Computed values

Pr₂SiO₄(CN₂) (P1̄, no. 2) by r2SCAN+rVV10 (remark: 4f levels left out) => theoretical minimum direct band gap 4.30 eV
NH4GaHBr3 (P213) by HSE06+D3 => net magnetic moment μ 0.00 μ_B/atom
Li4Mg2Pd3Si3 (P3m1) by r²SCAN => calculated density 4.80 g cm⁻³, formation energy ΔEcp relative to the most competing phases 6 meV/atom, atomisation energy per atom 3.52 eV per atom, DOS(EF) 0.29 per eV per atom
ScAl₂Ge₂ (P3̄m1, no. 164) by r²SCAN => atomic volume 19.2 Å^3/atom
NaSrP (P6̄2m, no. 189) by HSE => theoretical minimum direct band gap 2.04 eV
BiW₂O₆ (P4/mmm, no. 123) by r2SCAN, from the Fermi surface => directionally averaged Drude plasma energy 4.39 eV
yavapaiite-type BaHf(PO₄)₂ by r²SCAN => calculated density 4.69 g cm⁻³, formation energy ΔEcp relative to the most competing phases -15 meV/atom, atomisation energy per atom 6.26 eV per atom
B3 AlAs by r²SCAN => atomic volume 22.9 Å^3/atom [experiment: volume 22.67 Å³/atom (diffraction)]
Pa₂Ga (I4/mcm, no. 140) by GGA-PBE => theoretical electronic band gap 0.00 eV
Ho₃Ru₂Ge₃ (Cmcm, no. 63) by r2SCAN+rVV10 => ħω_p (max) 2.79 eV, plasma frequency anisotropy ωp,max/ωp,mid 1.5
Li₃TlCl₆ (P3̄1c, no. 163) by r2SCAN+rVV10 => atomic volume 21.1 Å^3/atom
Sb2PoTe2 (R-3m) by HSE => theoretical electronic band gap 0.08 eV
LiTi₂Zn₂Al (P4/mmm, no. 123) by GGA-PBEsol => atomic volume 14.8 Å^3/atom
Li₄WO₅ (I4/m, no. 87) by HSE => E_form -2.21 eV per atom
LaPt₂B (P6₂22, no. 180) by r2SCAN+rVV10 => current spin polarization P (majority minus minority) 0.0 %, √⟨v_F²⟩ 4.33 10⁵ m/s, lowest plasma frequency ωp along any direction 2.45 eV, ρ0λ 28.6 10⁻¹⁶ Ω m², ρλ along the best axis 20.8 10⁻¹⁶ Ω m², highest ρλ among the transport axes 35.3 10⁻¹⁶ Ω m²
NiCuAl₃ (P3m1, no. 156) by GGA-PBEsol => ωln 25.7 meV, λ × mean-squared phonon energy 130 meV²